{"compound": "YZn2Ga2 intermetallic", "space_group": "I4/mmm", "system": "at 1.5 GPa", "method": "r2SCAN", "lattice constant a [Å]": 4.070, "lattice constant c [Å]": 10.64, "density [g/cm³]": 6.763, "mean distance to the nearest neighbour [Å]": 2.569, "shortest distance from Ga to its first shell of neighbours [Å]": 2.520, "longest distance from Ga to its first shell of neighbours [Å]": 2.520}
{"compound": "copper germanide (Cu7Ge)", "space_group": "Fm-3m", "system": "shear strain of +0.75% between the [110] and [001] directions", "method": "optB88-vdW", "density of states within about 0.2 eV of the Fermi level [states/eV per atom]": 0.266, "energy relative to the unstrained cell [meV/atom]": 0.154, "shear stress [GPa]": 0.536}
{"compound": "Si3Ge2Sn", "space_group": "I-4m2", "system": "-1.2% uniaxial strain along [001]", "method": "PET-MAD-S 1.6 (machine-learned potential)", "volume [Å³ per atom]": 23}
{"compound": "cobalt aluminum germanide (Co2AlGe)", "space_group": "P4/mmm", "system": "in the Co2AlSi lattice", "method": "HSE12s", "remark": "without LO-TO splitting", "highest zone-center phonon [cm⁻¹]": 376}
{"compound": "barium molybdenum oxide (Ba3MoO6)", "space_group": "C2/m", "system": "(001)-plane biaxial strain: +1.5%", "method": "HISS+SOC", "volume [Å³ per atom]": 17}
{"compound": "MgI2", "space_group": "P63mc", "method": "HSE06+D3(BJ)", "volume [Å³ per atom]": 32, "observed": "MgI2 (P-3m1): volume = 34.18 Å³/atom (150 K, diffraction)"}
{"compound": "Sc2ZnGeN4", "space_group": "I-4", "system": "(110)-plane biaxial strain: +1.6%", "method": "HSE06", "theoretical band gap [eV]": 3.9}
{"compound": "rock-salt PbSe", "space_group": "Fm-3m", "system": "at 4 GPa", "method": "HSE06", "lattice constant a [Å]": 6.033, "density [g/cm³]": 8.655, "mean distance to the nearest neighbour [Å]": 3.017, "shortest distance from Pb to its first shell of neighbours [Å]": 3.017, "longest distance from Pb to its first shell of neighbours [Å]": 3.017, "change in volume [%]": -6.558, "observed": "PbSe (Fm-3m) at ambient pressure: density = 8.1 g/cm³ (300 K); PbSe (cubic, Fm-3m) at ambient pressure: a = 6.12 Å (298 K)"}
{"compound": "lithium yttrium telluride (LiYTe2)", "space_group": "R3m", "method": "r2SCAN+D3(BJ)", "remark": "without LO-TO splitting", "highest zone-center phonon [cm⁻¹]": 289}
{"compound": "Zn2PN3", "space_group": "Cmc2_1", "method": "HSE06", "theoretical smallest direct gap [eV]": 4.971}
{"compound": "MnNi7 intermetallic", "space_group": "Fm-3m", "system": "(001)-plane biaxial strain: -2.25%", "method": "r2SCAN", "density [g/cm³]": 9.113, "mean distance to the nearest neighbour [Å]": 2.428, "shortest distance from Mn to its first shell of neighbours [Å]": 2.428, "longest distance from Mn to its first shell of neighbours [Å]": 2.487, "strain normal to the (001) plane [%]": 2.485}
{"compound": "VSn intermetallic", "space_group": "P6/mmm", "method": "HSE06", "theoretical band gap [eV]": 0.0}
{"compound": "gallium telluride (Ga2Te5)", "space_group": "I4/m", "system": "shear strain of +3.6% between the [001] and [110] directions", "method": "PBEsol", "remark": "without LO-TO splitting", "highest zone-center phonon [cm⁻¹]": 227}
{"compound": "AlSiP", "space_group": "P3m1", "system": "-4.5% (0001) biaxial strain, out-of-plane dimension fixed", "method": "PBEsol+D3(BJ)", "energy relative to the unstrained cell [meV/atom]": 62.36, "mean in-plane stress, positive in tension [GPa]": -12.03}
{"compound": "magnesium aluminum tantalum oxide (Mg2AlTaO6)", "space_group": "Fm-3m", "method": "HSE06", "theoretical band gap [eV]": 3.1}
{"compound": "zinc-blende InP", "space_group": "F-43m", "system": "(110)-plane biaxial strain: +2%", "method": "GFN1-xTB (tight binding)", "lowest optical phonon at the zone centre (negative if imaginary) [cm⁻¹]": 314.9}
{"compound": "Mg2ScCu", "space_group": "P4mm", "method": "SCAN+rVV10", "remark": "doubtful", "mean Fermi velocity [10⁵ m/s]": 6.065}
{"compound": "MgTiRhAl intermetallic", "space_group": "F-43m", "method": "evGW0@r2SCAN", "theoretical band gap [eV]": 1.2}
{"compound": "molybdenum platinum selenide (Mo3PtSe8)", "space_group": "R-3", "method": "PBEsol", "formation energy [eV per atom]": -0.3}
{"compound": "cubic CsCdCl3", "method": "CHGNet 0.3.0 (machine-learned potential)", "remark": "without LO-TO splitting", "highest zone-center phonon [cm⁻¹]": 198}
{"compound": "Zr2CoIr3In2 intermetallic", "space_group": "C222", "system": "(010)-plane biaxial strain: +2%", "method": "LDA", "density of states within about 0.2 eV of the Fermi level [states/eV per atom]": 0.450}
{"compound": "GeSb2Se2Te2", "space_group": "R-3m", "method": "r2SCAN+SOC", "volume [Å³ per atom]": 27}
{"compound": "cubic perovskite BaMoO3", "space_group": "Pm-3m", "system": "-3% uniaxial strain along [111], other dimensions held", "method": "PBEsol", "remark": "without LO-TO splitting", "highest zone-center phonon [cm⁻¹]": 613}
{"compound": "potassium sodium phosphide (KNa2P)", "space_group": "Pmmn", "method": "HSE06", "formation energy [eV per atom]": -0.3}